Simulation summary

At the r²SCAN+rVV10 level, Im-3m Ta(100) on Pnma Pd3B(110), fit 3 shows a work of separation (WoS) of 4.91 J m⁻², a shortest interfacial contact distance of 2.32 Å and a CPD of -1.11 eV.
According to r²SCAN+rVV10 with HSE06 band edges, the cubic strontium fluoride (111)/trigonal lanthanum oxysulfide (0001) heterojunction has a valence band offset of SrF₂ with respect to La₂O₂S of -3.73 eV and a conduction band offset of SrF₂ with respect to La₂O₂S of 1.26 eV.
According to r²SCAN+rVV10, monoclinic scandium niobate (110) with a tetragonal potassium tetrafluoroaluminate (001) overlayer, coincidence cell 2 has a work of separation (WoS) of 0.390 J m⁻², a shortest interfacial contact distance of 2.33 Å and an interface dipole of -2.29 eV.
According to HSE06 with spin-orbit coupling where it matters, at 300 K, Mg2ZnSeS2 in Cmc21 has a density of states effective mass for electrons mde with the HSE06 hybrid functional of 0.23 mₑ.
According to r²SCAN with HSE06 band edges, the amorphous alumina/GaTi interface (remark: a learned potential made the glass; doubtful) has an EF − Ev at the interface of 4.32 eV.
At the r²SCAN+rVV10 with HSE06 band edges level, SnSe2 on WSeS shows a conduction band offset of SnSe₂ with respect to WSeS of -1.05 eV.
As measured, ZnS (8-layer polytype, P63mc) has a volume of 19.71 Å³/atom (diffraction). According to r²SCAN, orthorhombic zinc sulfide in #55 has a cell volume per atom of 20.0 Å³ per atom.
At the r²SCAN+rVV10 level, cubic zinc telluride (110) with a body-centered cubic tungsten(110) overlayer (remark: this method failed a lab check: work of separation) shows a work of separation (WoS) of 1.76 J m⁻².
According to r²SCAN+rVV10 with HSE06 band edges, Fm-3m PbS(110) on P2/c ScTaO4(110) has a valence band offset of PbS with respect to ScTaO₄ of 3.39 eV and a conduction band offset of PbS with respect to ScTaO₄ of -1.96 eV.
According to r²SCAN, ZrTi2W2AlC4 in P63/mmc has a shear modulus of elasticity of 156 GPa and a modulus of elasticity of 384 GPa.
According to r²SCAN, Al3Hf on amorphous ZrO2 (remark: a learned potential made the glass; this method failed a lab check: effective work function on HfO₂) has a metal gate effective work function of 3.69 eV.
At the r²SCAN+rVV10 with HSE06 band edges level, a zirconium disulfide/hafnium diselenide heterobilayer shows a conduction band offset of ZrS₂ with respect to HfSe₂ of -0.246 eV.
At the r²SCAN+rVV10 level, trirutile magnesium antimonate (001) with a trigonal silver subfluoride (101̄0) overlayer shows a shortest interfacial contact distance of 2.03 Å and an interface dipole of -1.54 eV.
According to r²SCAN+rVV10, cubic silicon(111) with a tetragonal tantalum dioxide (101) overlayer has a shortest interfacial contact distance of 1.71 Å and an interface dipole of -1.57 eV.
According to r²SCAN+rVV10 with HSE06 band edges, a film of tetragonal Mo₅Ge₃(101) on rhombohedral indium fluoride (011̄2) (remark: this method failed a lab check: a barrier's change between two metals on one substrate) has an Ec − EF at the interface of 0.781 eV and an EF − Ev at the interface of 5.66 eV.
At the r²SCAN+rVV10 with HSE06 band edges level, the orthorhombic perovskite yttrium scandate (001)/rutile-type cobalt(II) fluoride (100) heterojunction shows a valence band offset of YScO₃ with respect to CoF₂ of -0.493 eV and a conduction band offset of YScO₃ with respect to CoF₂ of 0.843 eV.